When Rh3Zr (Pm-3m) is measured, a = 3.92 Å (diffraction). We ran r²SCAN on L12 Rh₃Zr and found that its ρ is 10.94 g cm⁻³, its mean nearest-neighbor separation is 2.779 Å, its unit-cell parameter a is 3.930 Å and its average of the 12 shortest interatomic distances from the Zr site is 2.779 Å.
When B₄Ni (space group R3̄m) (biaxially strained by -1% in the (0001) plane) is calculated with DFT-LDA, the V/N is 7.0 Å³ per atom.
In experiments on unstrained O3SnSr (perovskite, Pnma), the static permittivity is 18 (ceramic, 293 K, at 1 MHz). We ran r2SCAN+D3(BJ) on O₃SnSr (space group Imma) (+2.25% [010]/[100] shear strain) and found that its static dielectric constant κ is 17.2.
When LaLiSe₄Sr₂ (space group P2/m) is calculated with HSE, the heat of formation is -2.06 eV per atom.
When CNTa₂ (space group Amm2) is calculated with GGA-PBEsol, the heat of formation is -0.80 eV per atom.
We ran WC on Ru₂Ti (space group Fd3̄m) and found that its average DOS within approximately ±0.2 eV of the Fermi level is 1.228 states/eV per atom.
When Al₂C₄Ti₅V (space group P3̄m1) is calculated with r²SCAN, the average DOS within approximately ±0.4 eV of the Fermi level is 0.320 states/eV per atom.
We ran GGA-PBEsol on InGaBi2 (space group I-42d) and found that its heat of formation is 0.06 eV per atom.